Calculated properties

With rev-vdW-DF2, we obtain for AgCu2Al3 in P-3m1 a volume of 14.4 Å³/atom.
With HSE06, we obtain for HfZr3W4N4 in I4mm a volume of 13.3 Å³/atom.
Calculations on InAl2N3 in P-3m1 (+3% uniaxial strain along [1-100]) with rMS-RPBEl yield a volume of 10.1 Å³/atom.
Calculations on La3YS6 in P3m1 (-1% equibiaxial strain in (11-20)) with PET-OMAD-S (machine-learned potential) yield a volume of 25.0 Å³/atom.
Calculations on HfPtPdCu in I-4m2 with optB88-vdW yield a volume of 15.7 Å³/atom.
With PBEsol+D3(BJ), we obtain for InAl2P2As in I-4m2 a volume of 22.2 Å³/atom.
With PET-MAD-S 1.6 (machine-learned potential), we obtain for Na2SnF6 in P-31m a volume of 13.4 Å³/atom.
With r²SCAN, we obtain for Ca3SeC3 in Cmmm a volume of 21.0 Å³/atom.
With GGA-PBEsol, we obtain for CoAlSi in F-43m a volume of 13.5 Å³/atom.
With r²SCAN, we obtain for ordered HgSe0.75Te0.25 in Amm2 a volume of 31.0 Å³/atom.
Calculations on Au3Ni in P63/mmc with MACE-MPA-0 (machine-learned potential) yield a volume of 16.3 Å³/atom.
With r²SCAN+SOC, we obtain for Zr5Mo in C2/m a volume of 21.8 Å³/atom.
With SCAN+rVV10, we obtain for CdPbAs2 in I-42d a volume of 29.3 Å³/atom.
With MACE-MPA-0 (machine-learned potential), we obtain for 2H-CuAlO2 in P63/mmc a volume of 10.3 Å³/atom. As measured, it has a volume of 9.99 Å³/atom (diffraction).
Calculations on B1 SrS with LDA yield a volume of 25.7 Å³/atom. Experimentally, it has a volume of 27.14 Å³/atom (diffraction).
Calculations on CsRbLi2S2 in P4mm with r²SCAN+D3(BJ)-ATM yield a volume of 24.3 Å³/atom.
Calculations on NiAl2 in P-3m1 with r²SCAN+rVV10 yield a volume of 13.4 Å³/atom.
Calculations on ScMo5 in C2/m (at 12 GPa) with MACE-MPA-0 (machine-learned potential) yield a volume of 15.7 Å³/atom.
Calculations on VWS4 in Amm2 with r²SCAN+D3(BJ) yield a volume of 17.9 Å³/atom.
Calculations on YTlSe2 in P63/mmc with GGA-PBEsol yield a volume of 27.8 Å³/atom.
Calculations on WPdSi2 in P4/mmm with GGA-PBEsol yield a volume of 13.8 Å³/atom.
With r²SCAN+D3(BJ), we obtain for Bi4Se2S in R-3m (at 3 GPa) a volume of 27.9 Å³/atom.
With LDA, we obtain for K2NaIrH6 in Fm-3m (-1.6% equibiaxial strain in (110)) a volume of 11.9 Å³/atom.
With GGA-PBEsol, we obtain for CrRh3 in Pm-3m a volume of 13.1 Å³/atom.
Calculations on ZrZnNi4 in F-43m (at 2.5 GPa) with r²SCAN yield a volume of 12.4 Å³/atom.
Calculations on VFeB2 in Amm2 (at 10 GPa) with GGA-PBEsol yield a volume of 8.1 Å³/atom.
With LDA, we obtain for Hf2RuRh in Fm-3m a volume of 16.3 Å³/atom.
With GGA-PBEsol, we obtain for Rb2K2SeS in Pmn21 (+0.5% biaxial strain in the (010) plane) a volume of 33.5 Å³/atom.
Calculations on Ba2BO3Cl in P-3m1 with MACE-MPA-0 (machine-learned potential) yield a volume of 20.8 Å³/atom.
With HSE06, we obtain for La2TeSeHF in Imm2 a volume of 22.0 Å³/atom.
With r²SCAN+SOC, we obtain for Ag2ZnGeS4 in Pc a volume of 21.5 Å³/atom.
With HSE06+D3(BJ), we obtain for PdSnSe4 in C2/m a volume of 21.8 Å³/atom.